Within DFT-HSE06, the lanthanum indate (11-20) surface (P6$_3$/mmc, no. 194) (top layer LaInO$_3$, then LaInO$_3$, from the bulk band edges) is found to have a valence band maximum below the vacuum level of 6.22 eV.

the VRuAs (311) surface (F-43m, no. 216) (top layer V, then As, from the bulk band edges) was studied in DFT-r2SCAN, where its valence band maximum below the vacuum level equals 4.84 eV.

Within DFT-r2SCAN, the silver tetrafluoroaurate (112) surface (I4/mcm, no. 140) (top layer F, then 2 F, from the bulk band edges) is found to have a valence band maximum below the vacuum level of 7.51 eV.

The (001) surface of SnN2Se2 (C2/m) (ending in Se over Sn, from the bulk band edges) was studied in DFT-HSE06, where its valence band maximum below the vacuum level equals 6.54 eV.

the LiScS$_2$ (10-11) surface (R-3m, no. 166) (top layer a half-occupied layer of Li, then S, from the bulk band edges) was studied in DFT-r2SCAN, where its valence band maximum below the vacuum level equals 5.70 eV.

The (101) surface of reidite (ZrSiO4) (I41/a) (ending in ZrO over O, from the bulk band edges) was studied in DFT-HSE06, where its valence band maximum below the vacuum level equals 7.26 eV.

the C$_8$H$_7$NdO$_9$ (011) surface (P-1, no. 2) (top layer H, then a half-occupied layer of H and O, from the bulk band edges) was studied in DFT-HSE06 (remark: 4f levels left out), where its valence band maximum below the vacuum level equals 7.42 eV.

Within DFT-r2SCAN, the RhSbO$_4$ (100) surface (I4$_1$md, no. 109) (top layer O, then RhSbO$_2$, from the bulk band edges) is found to have a valence band maximum below the vacuum level of 6.48 eV.

Within DFT-r2SCAN, the Na$_4$MoO$_2$N$_2$ (2-21) surface (P-1, no. 2) (top layer Na (out of Na$_4$MoO$_2$), then N, Na$_3$MoO$_2$ (out of Na$_4$MoO$_2$) and N, from the bulk band edges) is found to have a valence band maximum below the vacuum level of 4.00 eV.

the epsilon-iron(III) oxide (120) surface (top layer O (out of Fe$_2$O$_4$), then a half-occupied layer of O, a half-occupied layer of Fe$_2$O$_2$, a half-occupied layer of Fe$_4$O$_4$, a half-occupied layer of Fe$_2$O$_2$, a half-occupied layer of O, Fe, Fe$_2$O$_3$ (out of Fe$_2$O$_4$) and O, from the bulk band edges) was studied in DFT-HSE06, where its valence band maximum below the vacuum level equals 7.82 eV. In experiments on Fe2O3 (hematite (alpha, corundum type), R-3c), the ionisation energy is 6.6 eV (film, photoelectron spectroscopy).

the Ca$_4$Sb$_2$S (001) surface (I-42d, no. 122) (top layer a half-occupied layer of S, then 2 Ca, from the bulk band edges) was studied in r2SCAN+rVV10, where its valence band maximum below the vacuum level equals 3.71 eV.

the Bi$_2$Cu$_2$O$_2$TeSe (102) surface (P4mm, no. 99) (top layer O, then Cu and Te, from the bulk band edges) was studied in DFT-HSE06, where its valence band maximum below the vacuum level equals 4.63 eV.

the tetragonal PTO (110) surface (P4mm, no. 99) (top layer a half-occupied layer of O, then PbTiO, from the bulk band edges) was studied in DFT-HSE06, where its valence band maximum below the vacuum level equals 6.42 eV. In the lab, PbTiO3 (P4mm) shows an ionisation energy of 6.9 eV (valence band maximum relative to vacuum).

the silver pyrosulfate (001) surface (P-1, no. 2) (top layer a half-occupied layer of O, then a half-occupied layer of O and S, from the bulk band edges) was studied in DFT-r2SCAN, where its valence band maximum below the vacuum level equals 7.83 eV.

Within DFT-HSE06, the (001) surface of SmBO3 (P-1) (ending in 2 O over Sm, from the bulk band edges) (remark: 4f levels left out) is found to have a valence band maximum below the vacuum level of 7.29 eV.

Within DFT-HSE06, the CaN (001) surface (C2/m, no. 12) (top layer Ca, then N, from the bulk band edges) is found to have a valence band maximum below the vacuum level of 2.03 eV.

Within DFT-r2SCAN, the K$_2$HgCl$_4$·H$_2$O (101) surface (Pbam, no. 55) (top layer K, then KH, from the bulk band edges) is found to have a valence band maximum below the vacuum level of 6.42 eV.

Within DFT-r2SCAN, the (100) surface of ZnBeSe2 (P-4m2) (ending in ZnSe over BeSe, from the bulk band edges) is found to have a valence band maximum below the vacuum level of 5.84 eV.

Within DFT-HSE06, the Ca$_4$GeN$_4$ (-113) surface (P-1, no. 2) (top layer CaN, then Ca$_3$GeN$_3$, from the bulk band edges) is found to have a valence band maximum below the vacuum level of 3.81 eV.

the C$_4$H$_4$BrCsN$_2$O$_3$ (100) surface (P2$_1$/c, no. 14) (top layer H, then H and O, from the bulk band edges) was studied in r2SCAN+rVV10, where its valence band maximum below the vacuum level equals 5.86 eV.

the La$_3$SbO$_3$ (100) surface (C2/m, no. 12) (top layer O, then La$_2$Sb, from the bulk band edges) was studied in DFT-r2SCAN, where its valence band maximum below the vacuum level equals 2.66 eV.

Ba3CaO4 (100) (Amm2, orthorhombic) (outermost layer Ba2O2, subsurface BaCaO2, from the bulk band edges) was studied in DFT-HSE06, where its valence band maximum below the vacuum level equals 3.31 eV.

Within r2SCAN+U, the Sr$_2$VO(PO$_4$)$_2$ (10-1) surface (Cc, no. 9) (top layer 2 O, then O, from the bulk band edges) is found to have a valence band maximum below the vacuum level of 5.93 eV.

The (101) surface of Cs2PdI2Br4 (#139) (top layer a half layer of I, then I, from the bulk band edges) was studied in r2SCAN+rVV10, where its valence band maximum below the vacuum level equals 6.00 eV.

Within DFT-HSE06, the (010) surface of C10H8CdCl2N2 (Pban) (ending in 2 H over 2 H and Cl, from the bulk band edges) is found to have a valence band maximum below the vacuum level of 6.96 eV.

Within DFT-r2SCAN, the Ba$_2$CaF$_6$ (001) surface (Immm, no. 71) (top layer Ba, then 2 F, from the bulk band edges) is found to have a valence band maximum below the vacuum level of 6.42 eV.

Within DFT-r2SCAN, the (10-3) surface of Ca2B2O5 (P21/c) (ending in O (out of CaBO4) over CaBO3 (out of CaBO4) and CaBO, from the bulk band edges) is found to have a valence band maximum below the vacuum level of 6.04 eV.

the PbBi$_4$Te$_7$ (0001) surface (P-3m1, no. 164) (top layer Te, then Bi, Te and Bi, from the bulk band edges) was studied in r2SCAN+rVV10, where its valence band maximum below the vacuum level equals 5.19 eV.

the Sr$_2$AgAuO$_4$ (010) surface (C2/m, no. 12) (top layer a half-occupied layer of Sr, then O, from the bulk band edges) was studied in DFT-r2SCAN, where its valence band maximum below the vacuum level equals 2.49 eV.

Within r2SCAN+rVV10, the Ba$_9$La$_2$S$_{12}$ (110) surface (C2/m, no. 12) (top layer S, then Ba, S, Ba, S and Ba, from the bulk band edges) is found to have a valence band maximum below the vacuum level of 4.86 eV.

Within DFT-HSE06, the Sr$_2$Mn$_2$O$_5$ (010) surface (Pbam, no. 55) (top layer a half-occupied layer of O, then O and Mn, from the bulk band edges) is found to have a valence band maximum below the vacuum level of 6.26 eV.

the scheelite-type strontium molybdate (101) surface (top layer Sr, then O, from the bulk band edges) was studied in DFT-HSE06, where its valence band maximum below the vacuum level equals 6.79 eV.